tetragonal HfZr₂N₄ in #122
functional: r2SCAN
volume per atom: 15.7 Å³ per atom

monoclinic Ca₃ZnCu₂O₆ in #10, neutral antisite Zn on the Cu sublattice, pure-element reservoirs, 24-atom supercell
functional: PBE
formation energy E_f: -0.75 eV

KGdOSe in R3m, (11-20) surface, 5.8 Å film
functional: PBE
γ_surf: 0.36 J m⁻²

rhombohedral ordered CdSe₀.₂Te₀.₈ in #160, As substituting for Te (site 1 of 4), substitution level 1/16
functional: PBE
ΔE_sub: 1.45 eV

In4Al3GaS2Se6 in P3m1
functional: PBE+D3(BJ)
remark: doubtful
electron band mass: 0.15 m0

monoclinic Bi₂InSbTe₆ in #8
functional: r²SCAN+D3(BJ)
formation enthalpy: -0.26 eV/atom

rhombohedral bismuth telluride (Bi₂Te₃) in #166, 2D sheet, 1-layer slab
functional: MACE-MPA-0+D3(BJ) (machine-learned potential)
energy of cleavage: 0.49 J m⁻²

aluminum diboride (AlB₂), thin (101̄1)-oriented layer, approximately 12 Å thick
functional: PBEsol
density of electronic states g(E) within roughly 0.2 eV on either side of the Fermi level: 0.111 states/eV per atom

beta-BiI in C2/m, Se substituting for I (site 2 of 2), 1 in 12
functional: r²SCAN+D3(BJ)
calculated largest energy gap near the Fermi level: 0.619 eV
calculated HOMO-LUMO energy gap ΔEHL: 0.000 eV
experiment: BiI (C2/m): band gap = 0.12 eV (at 316 K, by angle-resolved photoemission, on a single crystal)

TiSnS4 in P-3m1, neutral S vacancy (next to 3 Ti), under -1.2% of biaxial strain in the (0001) plane, 24-atom cell, from the pure elements
functional: PBE+D3(BJ)
formation energy E_f: 2.70 eV

orthorhombic Ti₈CN₃ in #21
functional: PBE
density of electronic states g(E) within roughly 0.4 eV on either side of the Fermi level: 0.506 states/eV per atom

L12 HfAl3 in Pm-3m, (111) surface, 16.4 Å film
functional: r2SCAN
remark: doubtful: it includes the strain energy of another functional's geometry
γ_surf: 1.09 J m⁻²

rhombohedral ZrVWC₂(112̄0) slab in #160, t_film = 9.3 Å
functional: PBEsol
mean nearest-neighbour distance: 2.057 Å
film thickness t from the outermost nuclear positions: 7.995 Å
minimum interatomic distance: 1.940 Å

monoclinic niobium diphosphide (NbP₂) in #12, (100)-oriented surface, t_film = 3.9 Å
functional: HSE06
calculated bandgap: 0.00 eV

cubic germanium telluride(100) slab in #225, t_film = 12.0 Å
functional: PBEsol
remark: doubtful: the cells may differ in a second way, such as a distortion that only some of them made, so their differences needn't come from the stated change
E_vac − E_VBM: 4.21 eV

W2Si3Ge in Amm2, (010) surface, 9.1 Å film
functional: PBEsol
γ_surf: 2.34 J m⁻²